According to SevenNet-l3i5 (machine-learned potential), V2Ti4MoN7 [R3m] (remark: without LO-TO splitting) has a highest Γ-point phonon frequency of 648 cm-1.
According to PET-OMAD-S (machine-learned potential), Pb3C2Ge [P3m1] (3 GPa) has an atomic volume of 21.1 Å^3/atom.
According to DFT-LDA, ScCuAsCl [R3m] has a net spin moment of 0.00 Bohr magnetons per atom.
According to PET-OMat-S (machine-learned potential), SnGeO4 [Pmn21] (under biaxial strain of -2.4% in the (001) plane, other dimensions fixed) has a strain energy per atom of 19.25 meV/atom and an average in-plane stress (σxx + σyy)/2 (tensile > 0) of -12.02 GPa.
At the HSE06@PBE level, lithium calcium silicate [P3121] shows a calculated VBM–CBM gap of 6.66 eV.
At the PET-OMat-S (machine-learned potential) level, Al2NiCo [R3m] shows an enthalpy of formation of -0.10 eV per atom.
At the PW91 level, MoBiCrSb3 [Pm] (+1.2% [100] uniaxial strain) (remark: doubtful) shows an atomic volume of 25.6 Å^3/atom.
At the GGA-PBE level, Ga4N3As [Pmm2] shows an atomic volume of 14.2 Å^3/atom.
According to rVV10, Sn4S2TeSe [Pm] (+2.4% biaxial strain in the (001) plane) has an a-axis length of 4.812 Å, a b of 4.326 Å, a lattice parameter c of 11.52 Å, a mass density of 5.164 g/cc, an average distance from each atom to its closest neighbor of 2.750 Å and a minimum distance from S to its nearest neighbors of 2.669 Å.
At the PET-OMat-S (machine-learned potential) level, VHfSi4 [Amm2] (+6.75% shear deformation between [100] and [010]) shows a strain energy per atom of 22.49 meV/atom and a τ_shear of 7.209 GPa.
According to GGA-PBEsol, LaBi2FeO6 [R3] has an a-axis length of 5.910 Å, a lattice parameter c of 14.57 Å, a mass density of 8.011 g/cc and an average distance from each atom to its closest neighbor of 2.140 Å.
According to GGA-PBEsol, NbCoCu [Imma] (+0.8% biaxial strain in the (001) plane) has a maximum first-shell Cu–neighbour separation r_max of 2.384 Å and a strain perpendicular to the (001) plane of -0.829 %.
At the r²SCAN level, tetragonal diplatinum silicide shows an atomic volume of 15.4 Å^3/atom. Experiment gives it a volume of 15.49 Å³/atom (diffraction).
According to HSE03, sodium ferrite [R-3m] (remark: doubtful: the run may have ended in a false, metastable or unconverged electronic or spin state) has a net spin moment of 0.25 Bohr magnetons per atom.
According to HSE06@PBE, WMo3S4Te4 [Pm] (-1.5% biaxial strain in the (001) plane) has a calculated VBM–CBM gap of 1.09 eV.
According to WC, Ta2CSi [Pmmn] (at 12 GPa) has a density of states N(E) averaged over approximately EF ± 0.2 eV of 0.520 states/eV per atom.